Computed values

Pt$_{5}$SiSb in P4/mmm, no. 123, (102) surface, different surface termination | DFT-r2SCAN | surface energy γ 1.3 J m-2
Pt$_{2}$Fe$_{2}$O$_{7}$ in P$\bar{1}$, no. 2, gap: G0W0, wavelength: 589, thickness: 500 | G₀W₀@r²SCAN (remark: by VASP) | one-shot GW gap E$_{g}$ to which the spectrum is adjusted 2.00 eV
Ti$_{2}$Cu$_{3}$Na$_{6}$GeO$_{12}$ in C2/m, no. 12 | r²SCAN+U | formation energy from the elements -2.0 eV per atom
Ga$_{2}$Se$_{5}$ in Pnnm, no. 58 | r²SCANh | volume 26 Å^3/atom
BeLi$_{3}$GeP$_{3}$ in Cm, no. 8 | TASK | theoretical TASK band gap indirectness (E$_{dir}$ − E$_{g}$) 0.00 eV
WTe$_{3}$O$_{12}$ in R$\bar{3}$, no. 148, temperature: 300 | DFT-HSE06 | c-axis κ$_{l}$ at T = 300 K obtained by solving the BTE at the HSE06 level 37.02 W/m-K
Ba2CaMg2As2F4 in I4/mmm, (105) surface | DFT-r2SCAN | surface energy γ 0.5 J m-2
ScBa$_{4}$O$_{4}$ in I4/m, no. 87, (231) surface | DFT-PBEsol (remark: perhaps lowered by a distortion) | surface energy γ 0.4 J m-2
NiLiSi in Pnma, no. 62 | DFT-r2SCAN | shear modulus 32 GPa | E-modulus 87 GPa
NaNb$_{2}$CO$_{2}$ in P6$_{3}$/mmc, hexagonal | DFT-r2SCAN | volume 11 Å^3/atom
AlHf4N3 in P63/mmc | DFT-r2SCAN | volume 14 Å^3/atom
La$_{3}$SbO$_{3}$ in Pnma, no. 62, temperature: 300 | Boltzmann equation in r²SCAN | mean phonon Γ/ω (r2SCAN, 300 K) 8.9 %
PON in Cc, no. 9 | DFT-r2SCAN | formation energy from the elements -1.3 eV per atom; vs experiment: PON (alloy, I-42d): formation enthalpy = -371.7 kJ/mol, or -1.284 eV/atom (298 K, high-temperature solution calorimetry in sodium molybdate melt)
AgRb$_{2}$SbTe$_{4}$ in I$\bar{4}$2m, no. 121 | DFT-HSE06 | formation energy from the elements -0.5 eV per atom
ZrRbCsTe$_{3}$ in P2$_{1}$/c, no. 14 | DFT-r2SCAN | bulk modulus K 15 GPa
InZr$_{2}$C in R$\bar{3}$m, no. 166 | DFT-r2SCAN | formation energy from the elements -0.8 eV per atom
NiCoSi$_{4}$ in R$\bar{3}$m, no. 166 | DFT-r2SCAN | volume 13 Å^3/atom
W2TeSe3 in P3m1 | r²SCAN+rVV10 | bulk modulus K 50 GPa
BeMnO2 in I-42d | r²SCAN+U | formation energy from the elements -2.4 eV per atom
Mg4B6O12Te in I-43m | DFT-r2SCAN | net spin moment 0.0 Bohr magnetons per atom
VCoGa2 in Pnma | DFT-r2SCAN | noncollinear stabilization energy relative to the most stable collinear configuration 0.0 meV per magnetic atom | energy lowering due to spin noncollinearity with the structure frozen 0.0 meV per magnetic atom | E(lowest coplanar or collinear) − E(noncoplanar) 0.0 meV per magnetic atom | energy gain ΔE of the lowest spin order identified, collinear or noncollinear, vs. the candidate's own order 0.0 meV per magnetic atom | net moment per magnetic atom from an unconstrained noncollinear calculation 0.00 μB | magnetisation μ₀M with spins free to rotate 0.00 T
IrZrCa$_{2}$Sr$_{3}$ in P4/nmm, no. 129, wavelength: 633, thickness: 10 | DFT-PBEsol | lowest plasma energy ħω_p over all polarisations 1.33 eV | ratio of the second-largest to the largest principal plasma energy 1 | R(633 nm) 59 % | −ε$_{1}$/ε$_{2}$ at 633 nm 0.73 | CIELAB L* 78 | colour coordinate a* 0.00
TiV2O6 in C2/m | r²SCAN+U, with HSE06's ε∞ | highest Γ-point phonon frequency including LO–TO splitting 1034 1/cm | maximum refractive index n over all polarization directions 2.36
Cs$_{2}$OTe$_{2}$ in Cc, no. 9 | r²SCAN+rVV10 | D$_{calc}$ 4.37 g/cm^3 | formation energy ΔE$_{cp}$ relative to the most competing phases 178 meV/atom | cohesive energy 2.97 eV per atom
MnMgGe in P4/nmm, no. 129 | DFT-r2SCAN | formation energy from the elements -0.3 eV per atom
SrGe$_{2}$Br$_{6}$ in Pa$\bar{3}$, no. 205 | DFT-HSE06 | theoretical minimum direct energy gap 4.60 eV | D$_{calc}$ 3.01 g/cm^3 | formation energy ΔE$_{cp}$ relative to the most competing phases 51 meV/atom
Hf5Ir3B in P63/mcm, (20-21) surface | DFT-PBEsol | surface energy γ 2.2 J m-2
Co$_{3}$Ge$_{2}$ in Pnma, no. 62 | DFT-r2SCAN | bulk modulus K 163 GPa
ordered Ta$_{0.75}$Nb$_{0.25}$S$_{2}$ in Imm2, no. 44 | vdW-DF-cx | volume 19 Å^3/atom
FeNi$_{2}$S$_{2}$ in C2, no. 5 | DFT-r2SCAN | formation energy from the elements -0.4 eV per atom
PbSnW2O8 in P21 | r²SCAN+rVV10 | volume 16 Å^3/atom
SnPbS$_{3}$ in Pnma, no. 62, (102) surface | r²SCAN+rVV10 | surface energy γ 0.4 J m-2